formula	space group	system	measured	theory	remark	computed smallest direct gap [eV]
Cd2Zn3Se4Te (100)	Imm2, orthorhombic	8.5 Å thick	-	LDA	-	1.326
InGaAlSb3 (100)	Imm2, orthorhombic	6.7 Å thick	-	HSE06	-	1.018
CdGeCl6	R3, rhombohedral	-	-	PBE+D3	-	2.541
moganite (SiO2)	-	(001) facet, 3.4 Å thick	bulk SiO2 (P42/mnm): optical gap 8.75 eV (single crystal, 290 K, optical absorption threshold)	HSE06@PBE	-	6.875
HgZnS2	P3m1	(11-20) surface, 7.9 Å film	-	HSEsol	-	2.483
hexagonal GaTe	P6_3/mmc, hexagonal	two-dimensional crystal, 3-layer	GaTe (P63/mmc): smallest direct gap 1.45 eV (film, optical transmission)	r²SCAN+D3(BJ)	-	1.497
In2NP	P3m1	(11-20) surface, 9.7 Å film	-	HSE03	-	0.668
TaNbO5	Pmn2_1, orthorhombic	-	-	r2SCAN	-	3.244
Ag2S (100)	P4_32_12, tetragonal	4.5 Å thick	bulk Ag2S (P21/c): band gap 1.03 eV	r2SCAN	-	0.801
InS	C2/m	-	InS (β, orthorhombic): smallest direct gap 2.58 eV	PBE+D3(BJ)	-	1.467
Sn3SeTe2 (10-10)	P-3m1, trigonal	15.1 Å thick	-	PBEsol	doubtful: the gap is so narrow that the bands may be crossed or inverted	0.110
TiSiC2 (11-20)	P3m1, trigonal	6.4 Å thick	-	HSE06	-	1.727